Computed values

[HSE06] GaAuMg6, thin (100)-oriented layer, thickness ≈ 7 Å, indexed as {110} in the underlying tetragonal cell: electron work function = 3.84 eV
[LDA] Cd5S3Te2 in Imm2, (100) surface, 6.5 Å thick: ionization potential = 5.79 eV
[TPSSh] PtFeTi2Sb2 in Fdd2, As_Sb center, 1-in-8 replacement: calculated widest DOS gap near the Fermi level EF = 1.396 eV, calculated energy gap between occupied and unoccupied states = 1.396 eV
[r2SCAN+rVV10] ZrTiTe4 in P2/m: unit-cell edge length a = 6.642 Å, unit cell dimension b = 3.891 Å, c = 6.750 Å; vs observed: c = 6.55 Å (X-ray diffraction, on the paper's own axes)
[vdW-DF] Pt2VS4Te2 in P-1, v_Pt^{0} center, simulation box of 36 atoms: average DOS within approximately ±0.4 eV of the Fermi level = 0.438 states/eV per atom, spin polarization near the Fermi level = 32.83 %, net spin magnetic moment per cell = 1.652 μ_B, max. atomic spin moment ms = 1.340 μ_B
[LDA] Cu4Ba2AsSb3 in C222: average DOS within approximately ±0.4 eV of the Fermi level = 0.343 states/eV per atom
[HSE06] Hf2SSe3, As_S center in a sheet, x_As = 25% (remark: doubtful): electron work function = 6.18 eV
[r2SCAN] ZnSrCl4 in I41/a, (001) surface, 10.7 Å thick: calculated band gap Eg = 5.23 eV
[HSE12s] GaRuSr4O8 in Cmmm (remark: not the ground state; doubtful): calculated widest DOS gap near the Fermi level EF = 2.667 eV
[HSE06] ScYO4 in Cm, (010) surface, 7.1 Å thick: ionization potential = 5.26 eV
[HSE06] BaAs in P-1: calculated band gap Eg = 0.47 eV
[rVV10] Mo3S3SeTe2 in Cm (remark: without LO-TO splitting): maximum zone-center phonon frequency (no LO-TO splitting) = 391 1/cm